Simulation summary

formula & symmetry & case & functional & result & expt. \\
\hline
monoclinic GeSi5N8 & Pm & C substitutional on N (site 6 of 8), 1-in-16 replacement & PBEsol & lattice constant a 7.714 Å; lattice constant b 2.957 Å; lattice constant c 7.742 Å; mean distance from the doped site to its 3 nearest neighbours 1.807 Å; change in volume per atom 1.295 % & - \\
rhombohedral RuCo2AgAl4 & R-3m & Au substitutional on Co, 1-in-8 replacement & PBEsol & lattice constant a 4.194 Å; lattice constant c 20.73 Å; mean distance from the doped site to its 14 nearest neighbours 2.802 Å; change in volume per atom 2.047 % & - \\
rhombohedral AgAl6 & R-3 & Mg substitutional on Ag, 1-in-4 replacement & PBEsol & lattice constant a 7.573 Å; lattice constant c 6.975 Å; mean distance from the doped site to its 12 nearest neighbours 2.878 Å; change in volume per atom 0.824 % & - \\
ZrSe2 & P21/c & Nb substituting for Zr, 6.25% Nb & r²SCAN & lattice constant a 6.450 Å; lattice constant b 6.701 Å; lattice constant c 6.686 Å; mean distance from the doped site to its 7 nearest neighbours 2.703 Å; change in volume per atom -0.224 % & - \\
tetragonal aluminum orthotantalate & I41md & Zn substitutional on Al, 1-in-6 replacement & PBE & lattice constant a 6.577 Å; lattice constant c 5.999 Å; mean distance from the doped site to its 6 nearest neighbours 2.097 Å; change in volume per atom 1.964 % & - \\
orthorhombic carborundum & Imm2 & Ga substitutional on Si (site 2 of 3), 1-in-15 replacement & PBE & lattice constant a 3.117 Å; lattice constant b 15.29 Å; lattice constant c 4.656 Å; change in volume per atom 0.711 % & - \\
rhombohedral ZrTiN2 & R-3m & Hf substitutional on Ti, 12.5% Hf-doped & PBE & lattice constant a 3.150 Å; lattice constant c 30.79 Å; mean distance from the doped site to its 6 nearest neighbours 2.214 Å; change in volume per atom 1.413 % & - \\
monoclinic TiSn2S6 & C2/m & - & PBE+D3(BJ) & lattice constant a 12.95 Å; lattice constant b 3.572 Å; lattice constant c 8.551 Å; density 4.134 g/cm³; mean distance to the nearest neighbour 2.501 Å; β of the conventional cell 104.1 ° & - \\
GaSc2Al3N6 & Amm2 & O substituting for N (site 4 of 6), 1 in 12 & PBEsol & lattice constant a 4.296 Å; lattice constant b 4.263 Å; lattice constant c 12.60 Å; mean distance from the doped site to its 6 nearest neighbours 2.181 Å; change in volume per atom 0.317 % & - \\
Al4Sb2AsP & P-42m & Cd substituting for Al, 1 in 16 & PBE & lattice constant a 5.900 Å; lattice constant c 6.020 Å; mean distance from the doped site to its 4 nearest neighbours 2.708 Å; change in volume per atom 0.895 % & - \\
FeSi-type rhodium monosilicide & - & Sb substitutional on Si, 1-in-16 replacement & PBE & lattice constant a 4.756 Å; mean distance from the doped site to its 7 nearest neighbours 2.637 Å; change in volume per atom 2.370 % & - \\
spinel trinickel tetrasulfide & - & Ga substitutional on Ni (6-fold site), 16.7% Ga-doped & PBE & lattice constant a 9.587 Å; mean distance from the doped site to its 6 nearest neighbours 2.409 Å; change in volume per atom 4.156 % & - \\
HfZrCl8 & P1 & - & PBE+D3(BJ) & lattice constant a 6.193 Å; lattice constant b 6.318 Å; lattice constant c 7.395 Å & - \\
rhombohedral HgZnSSe & R3m & Au substitutional on Hg, +3% biaxial strain in the (0001) plane (indexed on the ordered cell), 14.3% Au doping & PBE & lattice constant a 4.229 Å; lattice constant c 20.12 Å; mean distance from the doped site to its 4 nearest neighbours 2.563 Å; change in volume per atom -0.496 % & - \\
trigonal In2AlAsSb2 & P3m1 & - & PBEsol & lattice constant a 4.410 Å; lattice constant c 10.87 Å; density 5.216 g/cm³; mean distance to the nearest neighbour 2.679 Å; shortest distance between two atoms 2.622 Å & - \\
tetragonal Mo6IrCu & P4/mmm & - & PBE & lattice constant a 3.933 Å; lattice constant c 7.795 Å & - \\
monoclinic lithium nitridoferrate(III) & C2/c & Cu substitutional on Li (next to 2 Fe, 4 Li and 4 N), 1-in-12 replacement & PBE & lattice constant a 6.724 Å; lattice constant b 9.549 Å; lattice constant c 4.683 Å; mean distance from the doped site to its 10 nearest neighbours 2.276 Å; change in volume per atom 1.544 % & - \\
Ga8P7As & F-43m & Si substituting for P (site 2 of 2), 14.3% Si & PBE & lattice constant a 11.11 Å; mean distance from the doped site to its 4 nearest neighbours 2.395 Å; change in volume per atom 1.062 % & - \\
trigonal Cd2SeTe & P3m1 & - & PBEsol & lattice constant a 4.448 Å; lattice constant c 7.277 Å & - \\
monoclinic W2MoS4Se2 & Cm & - & PBE+D3(BJ) & lattice constant a 12.40 Å; lattice constant b 3.196 Å; lattice constant c 9.604 Å; density 7.655 g/cm³; mean distance to the nearest neighbour 2.430 Å; β of the conventional cell 121.3 ° & - \\
rutile vanadium(IV) oxide & - & +2.4% biaxial strain in the (001) plane & PBE & lattice constant a 4.696 Å; lattice constant c 2.805 Å & unstrained VO2 (tetragonal, P42/mnm): a = 4.549 Å \\
titanium & - & (0001) surface slab, ca. 12 Å thick & PBEsol & lattice constant a 2.897 Å; mean distance to the nearest neighbour 2.751 Å; height between the outermost atoms 8.992 Å & - \\
rhombohedral Bi2TeI & R-3m & Pb substitutional on Bi (6-fold site), -1.6% biaxial strain in the (0001) plane (indexed on the ordered cell), 25% Pb doping & rev-vdW-DF2 & lattice constant a 4.349 Å; lattice constant c 53.57 Å; mean distance from the doped site to its 6 nearest neighbours 3.254 Å; change in volume per atom -2.403 % & - \\
monoclinic Zn2GeSiN4 & Pc & - & PBEsol & lattice constant a 5.109 Å; lattice constant b 6.330 Å; lattice constant c 5.338 Å; β of the conventional cell 90.02 ° & - \\
cubic TaNb3 & Fm-3m & - & PBE & lattice constant a 6.621 Å; density 10.52 g/cm³; mean distance to the nearest neighbour 2.867 Å; shortest distance between two atoms 2.867 Å & - \\
TiMoN2 & P-3m1 & - & LDA & lattice constant a 2.817 Å; lattice constant c 5.500 Å; density 7.551 g/cm³; mean distance to the nearest neighbour 2.116 Å; shortest distance between two atoms 2.102 Å & - \\
TaMn2 & P63/mmc & - & PBEsol & lattice constant a 4.747 Å; lattice constant c 7.792 Å; density 12.70 g/cm³; mean distance to the nearest neighbour 2.475 Å; shortest distance between two atoms 2.298 Å & a = 4.806, c = 7.952 Å (diffraction) \\
tetragonal ScGaAlN3 & I4mm & Zn substitutional on Al, -2% biaxial strain in the (001) plane, 1/5 doping & PBEsol & lattice constant a 2.987 Å; lattice constant c 13.02 Å; mean distance from the doped site to its 6 nearest neighbours 2.210 Å; change in volume per atom 1.355 % & - \\
GeSi2C2 & R3m & In substituting for Si (next to 3 C), 25% In & PBEsol & lattice constant a 3.313 Å; lattice constant c 43.05 Å; mean distance from the doped site to its 3 nearest neighbours 2.127 Å; change in volume per atom 10.27 % & - \\
trigonal WMoSe3Te & P3m1 & - & rev-vdW-DF2 & lattice constant a 3.360 Å; lattice constant c 26.62 Å & - \\
Ti2N2ClBr & R3m & Te substituting for Cl, 1 in 4 & PBE+D3(BJ) & lattice constant a 3.399 Å; lattice constant c 28.41 Å; mean distance from the doped site to its 6 nearest neighbours 3.051 Å; change in volume per atom 3.199 % & - \\
CsRbMnF6 & F-43m & Ga substituting for Mn, 1 in 4 & PBEsol & lattice constant a 8.718 Å; mean distance from the doped site to its 6 nearest neighbours 1.914 Å; change in volume per atom 0.951 % & - \\